Calculated properties

Crystal & Space group & Case & Functional & Remark & Result & observed \\
\hline
Co2Si & Pnma & (100) surface, 9.6 Å film & MACE-MPA-0 (machine-learned potential) & - & surface energy σ 2.35 J/m2 & - \\
Bi5Ni6Sb & R32, #155 & - & DFT-PBEsol & - & mean density of states in a window of roughly ±0.4 eV centred on EF 0.613 states/eV per atom; mixing energy relative to BiNi and SbNi in the P63/mmc structure 2.828 meV/atom & - \\
S & P3121 & Sb substituting for S, 1 in 27 & vdW-DF-cx & doubtful: it includes the strain energy of another functional's geometry & substitution energy 0.73 eV & - \\
ClNa & - & (1 1 0)-oriented surface, 12.1 Å film & HSE06@PBE & - & theoretical energy band gap 5.59 eV & bulk ClNa (Fm-3m): band gap 9.0 eV \\
Sb2Te3 & R-3m, #166 & 2D form, 2 layers & DFT (r2SCAN) & - & theoretical energy band gap 0.50 eV & bulk Sb2Te3 (rhombohedral, R-3m): band gap 0.3 eV \\
rocksalt NiO & - & - & PET-OMAD-S (machine-learned potential) & - & mean atomic volume 8.6 Å3/atom & volume 9.11 Å³/atom (diffraction) \\
FeIn2S4 & Fd-3m & Co substituting for In, 25% Co & DFT-PBEsol & doubtful: the smearing may have much effect on the result & M_tot per cell 7.919 μB & - \\
BiGeSbTe4 & P2_1/m, #11 & - & rev-vdW-DF2 & - & a-axis length 7.496 Å; lattice parameter b 4.325 Å; c lattice constant 13.99 Å; ρ 6.801 g/cc; average distance from each atom to its closest neighbor 2.995 Å; β angle of the conventional unit cell 100.2 degrees & - \\
Br2Pb & P6_3mc, #186 & 2D form, 1 layer & rVV10 & - & average distance from each atom to its closest neighbor 3.083 Å; z_max − z_min of the atomic positions 3.463 Å; a-axis length 4.418 Å & - \\
Nb2AsP & Imm2 & - & RPBE & - & theoretical energy band gap 0.00 eV & - \\
Ge2NiPd & Pmn2_1, #31 & neutral Ni(i) center, 32-atom cell & DFT-PBEsol & - & mean density of states in a window of roughly ±0.4 eV centred on EF 0.311 states/eV per atom & - \\
LaNi2SiSn & I4mm, #107 & (1 0 0)-oriented surface, 6.4 Å film & DFT (r2SCAN) & - & mean density of states in a window of roughly ±0.2 eV centred on EF 0.737 states/eV per atom & - \\